| Compound | Space group | System | Method | Remark | Calculated band gap [eV] | measured |
|---|---|---|---|---|---|---|
| F4MnRb2 | #69 | - | HSE06 | - | 5.0 | - |
| AlGa2LuNi4 | #166 | -0.5% isotropic strain within the (10-10) plane | WC | - | 0.0 | - |
| Br3Fe | #148 | - | HSE06 | not the ground state | 2.2 | - |
| GaHg2NaS4 | #121 | ε_biax = +2.25% in the (001) plane, all other strains zero | HSE06 | - | 1.5 | - |
| Br4Cl2LuY | #5 | - | B1WC | - | 5.3 | - |
| CsInSe2 | #15 | - | DD-r²SCANH | - | 3.8 | CsInSe2 (phase not stated): band gap = 2.81 eV |
| GeO | #62 | - | HSE06 | - | 1.8 | - |
| Pb3Ti2 | #43 | - | AM05 | - | 0.0 | - |
| UCoGa5 | P4/mmm | - | HSEsol | - | 0.0 | band gap = 0 eV (a metal, no gap) |
| Mg3CdSn2O6 | P4mm | - | r²SCAN+rVV10 | doubtful: the gap is so narrow that the bands may be crossed or inverted | 0.1 | - |
| C2H18CdN2O12S2 | P-1 | - | r²SCAN+D3(BJ) | - | 5.5 | - |
| CdSe2Sn2Te | #69 | - | BEEF-vdW | - | 0.0 | - |
| Si3GeC4 | Amm2 | at 12 GPa | r²SCAN | - | 2.3 | - |
| As3NSc4 | #221 | - | HSE06 | - | 0.0 | - |
| Ga2O6Rh | #58 | - | r²SCAN | - | 0.0 | - |
| InSe | #12 | -1.5% isotropic strain within the (100) plane | optB88-vdW | - | 1.2 | unstrained InSe (R3m): band gap = 1.22 eV (modulated reflectance at room temperature) |
| Ir2NP3 | #4 | - | BLYP | - | 0.4 | - |
| SeSn | #11 | -2% [100] uniaxial strain | HSE06 | - | 0.8 | unstrained SeSn (orthorhombic (GeS-type, Pnma)): band gap = 0.89 eV (single crystal, 300 K, optical absorption) |
| Sr3Zn | #123 | +3% isotropic strain within the (001) plane | HSE06 | - | 0.0 | - |
| Gd3OTi | #115 | constrained to the Gd3ZrO lattice | r²SCAN | - | 0.0 | - |
| S2SeZn3 | #186 | pressure: 8 GPa | B3PW91 | - | 3.5 | - |
| K2AlGaS4 | C2 | on the lattice of Rb2AlGaS4 | GGA-PBEsol | - | 2.8 | - |
| RbTe | #189 | pressure: 0.5 GPa | HSE06 | - | 1.2 | - |
| PdZn4 | Immm | - | HSE06 | doubtful: it relaxed to a cell whose proportions differ from the given one's by over 8% | 0.0 | - |